First-principles data

compound; space group; system; measured; theory; remark; result
monoclinic Cd3Ga2GeO8; Cm, No. 8; neutral vacancy on the O sublattice (VO) (site 7 of 8), 28 atoms per supercell; -; r²SCAN; -; "theoretical largest spacing between adjacent energy levels near the Fermi level 0.838 eV; theoretical E_LUMO − E_HOMO 0.838 eV"
Ba2CaAl2P4; C2/m; Sr substituting for Ba, 8.33% Sr; -; LDA; -; "theoretical largest spacing between adjacent energy levels near the Fermi level 0.298 eV; theoretical E_LUMO − E_HOMO 0.298 eV"
InAl2N3; R3; -; -; HSE; -; "theoretical largest spacing between adjacent energy levels near the Fermi level 3.201 eV; theoretical E_LUMO − E_HOMO 3.201 eV"
chalcopyrite copper indium sulfide; I-42d, No. 122; Li-for-Cu substitution (LiCu), site fraction 1/8; undoped CuInS2 (chalcopyrite, I-42d): band gap 1.5 eV (298 K); HSE; -; "theoretical largest spacing between adjacent energy levels near the Fermi level 1.357 eV; theoretical E_LUMO − E_HOMO 1.357 eV"
monoclinic MgAu2F8; P21/c, No. 14; Bi-for-Mg substitution (BiMg), site fraction 1/4; -; HSE; doubtful; theoretical largest spacing between adjacent energy levels near the Fermi level 2.562 eV
LuScS2Br2; -; neutral Lu vacancy in a sheet, 36-atom cell; -; r2SCAN+D3(BJ); doubtful: the moment doesn't fit the electron count, so bands are partly filled on this k-mesh; "theoretical largest spacing between adjacent energy levels near the Fermi level 1.966 eV; theoretical E_LUMO − E_HOMO 0.000 eV"
rhombohedral CsRb2Au3As2; R-3m, No. 166; Zn-for-Au substitution (ZnAu), site fraction 1/12; -; HSE; -; "theoretical largest spacing between adjacent energy levels near the Fermi level 1.706 eV; theoretical E_LUMO − E_HOMO 0.000 eV"
CaCu3O4; Cmmm; Ba substituting for Ca, 1 in 4; -; HSE; doubtful; "theoretical largest spacing between adjacent energy levels near the Fermi level 2.524 eV; theoretical E_LUMO − E_HOMO 2.524 eV; M_tot per cell 4 Bohr magnetons; largest local spin magnetic moment μ_spin 0.652 Bohr magnetons"
orthorhombic InGa4AlP6; Pmm2, No. 25; -; -; GGA-PBEsol; -; "theoretical largest spacing between adjacent energy levels near the Fermi level 1.387 eV; theoretical E_LUMO − E_HOMO 1.387 eV"
monoclinic Al2O3 (alumina); Pm, No. 6; -; Al2O3 (phase not stated): band gap 8.9 eV; DD-r2SCANH; -; "theoretical largest spacing between adjacent energy levels near the Fermi level 8.638 eV; theoretical E_LUMO − E_HOMO 8.638 eV"
tetragonal BaLu2O4; I41/amd, No. 141; -; -; HSE; -; "theoretical largest spacing between adjacent energy levels near the Fermi level 4.435 eV; theoretical E_LUMO − E_HOMO 4.435 eV"
TiO2-II; Pbcn; P substituting for Ti, 1 in 16; TiO2 (Pbcn): band gap 3.18 eV (powder, nanostructure, valence-loss EELS and UV-VIS diffuse reflectance); r²SCAN; -; "theoretical largest spacing between adjacent energy levels near the Fermi level 2.803 eV; theoretical E_LUMO − E_HOMO 0.000 eV"
Zn4S2SeTe; P3m1; neutral Zn vacancy (site 1 of 8), 48-atom cell; -; HSE; -; "theoretical largest spacing between adjacent energy levels near the Fermi level 1.067 eV; theoretical E_LUMO − E_HOMO 0.000 eV"
r-boron nitride; -; -; optical gap 5.95 eV (3-layer polytype, 8 K, micro-photoluminescence); DD-RSH-CAM; -; "theoretical largest spacing between adjacent energy levels near the Fermi level 6.635 eV; theoretical E_LUMO − E_HOMO 6.635 eV"
α-SnS; Pnma; -; band gap 1.07 eV (orthorhombic, ceramic); B1WC; -; "theoretical largest spacing between adjacent energy levels near the Fermi level 1.561 eV; theoretical E_LUMO − E_HOMO 1.561 eV"
tetragonal BeZnSi2As4; I-4, No. 82; Hg-for-Zn substitution (HgZn), site fraction 1/4; -; HSE; -; "theoretical largest spacing between adjacent energy levels near the Fermi level 1.740 eV; theoretical E_LUMO − E_HOMO 1.740 eV"